At the vdW-DF-cx level, TaTlBr6 in I-4 shows a mean atomic volume of 33.3 Å^3/atom. At the DFT (PBEsol) level, Rh3ScB in P4/m shows a mean atomic volume of 13.4 Å^3/atom. In experiments on Rh3ScB (Pm-3m), the volume is 13.56 Å³/atom (diffraction). According to DFT (r2SCAN), Bi4Ba4O11 in P-1 has a mean atomic volume of 17.6 Å^3/atom. At the DFT (r2SCAN) level, InZr2 in P63/mmc shows a mean atomic volume of 22.4 Å^3/atom. At the r2SCAN+U level, FeLi2O4 in Pmn21 shows a mean atomic volume of 12.4 Å^3/atom. According to r2SCAN+rVV10, PbSbBF10 in P1 has a mean atomic volume of 13.8 Å^3/atom. According to DFT (r2SCAN), VFe2O5 in P-1 has a mean atomic volume of 11.3 Å^3/atom. At the DFT (r2SCAN) level, InZn2NaTe4 in R-3m shows a mean atomic volume of 29.7 Å^3/atom. According to r2SCAN+rVV10, Bi2Te in P-3m1 has a mean atomic volume of 35.0 Å^3/atom. At the DFT (r2SCAN) level, ZrBiLu2O4 in P4/mmm shows a mean atomic volume of 15.7 Å^3/atom. At the DFT (r2SCAN) level, LaLu3S4 in I4/mmm shows a mean atomic volume of 20.9 Å^3/atom. At the r2SCAN+rVV10 level, RbKPd in F-43m shows a mean atomic volume of 40.1 Å^3/atom. At the r2SCAN+rVV10 level, KCoP in P4/nmm shows a mean atomic volume of 24.0 Å^3/atom. At the r2SCANh level, NbBa2Na3N4 in C2/c shows a mean atomic volume of 17.6 Å^3/atom. At the DFT (r2SCAN) level, NaYC2O6 in P63/m shows a mean atomic volume of 12.0 Å^3/atom. At the DFT (r2SCAN) level, RuMg2Tb2 in I4/mmm shows a mean atomic volume of 23.8 Å^3/atom.